Computed values

Task: estimate the TM result for TaHfTiSe₆ (P3m1, no. 156).
Answer: density of states within about 0.4 eV of the Fermi energy 0.346 states/eV per atom

Q: What does EAM (force field) give for L12 Pd₃Ti?
A: The average volume per atom is 16 Å^3/atom.
Measurements on it find a volume of 13.94 Å³/atom (diffraction).